{"compound": "BiB3O6", "space_group": "No. 4", "method": "DFT (r2SCAN)", "computed Eg [eV]": 4.65, "experiment": "BiB3O6 (C2): band gap = 4.55 eV (single crystal)"}
{"compound": "kyanite (Al2SiO5)", "space_group": "No. 2", "method": "PBE0", "computed Eg [eV]": 8.48, "experiment": "band gap = 9.4 eV (kyanite, 300 K, normal-incidence specular reflectance)"}
{"compound": "V2O5", "space_group": "Cc", "method": "r²SCAN+U", "E_f [eV atom⁻¹]": -2.28, "experiment": "V2O5 (Pmmn): formation enthalpy = -1551 kJ/mol, or -2.296 eV/atom (powder, 298 K, standard enthalpy quoted from the CRC Handbook)"}
{"compound": "SnS2", "space_group": "No. 166", "method": "DFT (r2SCAN)", "electron-phonon coupling strength calculated with r2SCAN for 0.05 added electrons per atom": 0.47, "ω_log (r2SCAN, electron doping of 0.05 e/atom) [meV]": 21.6, "anisotropic Tc at a doping of 0.05 electrons per atom (r2SCAN) [K]": 2.1, "r2SCAN superconducting transition temperature at a doping of 0.05 electrons per atom [K]": 2.1}